Simulation summary

- monoclinic As2Ir2SeTe (space group P2_1, #4): r2SCAN+rVV10 compression modulus 162 GPa
- ZnV2O6 (space group C2/c): r2SCAN+U compression modulus 10 GPa; vs experiment: ZnV2O6 (monoclinic ambient phase, C2/m): bulk modulus 129 GPa (300 K, high-pressure synchrotron powder XRD)
- hexagonal CaO6SiTe (space group P-6c2, #188): DFT-r2SCAN compression modulus 130 GPa
- NaCa7Cu6O12Cl4 (space group Amm2): r2SCAN+rVV10 compression modulus 91 GPa
- hexagonal Pd6SiTe2 (space group P-62m, #189): DFT-PBEsol compression modulus 136 GPa
- Ni16Ge15Bi (space group Pm): DFT-r2SCAN compression modulus 140 GPa
- orthorhombic Bi4S3Se3 (space group Pmc2_1, #26): r2SCAN+D4 compression modulus 33 GPa
- trigonal GaIMgO6 (space group P321, #150): DFT-r2SCAN compression modulus 151 GPa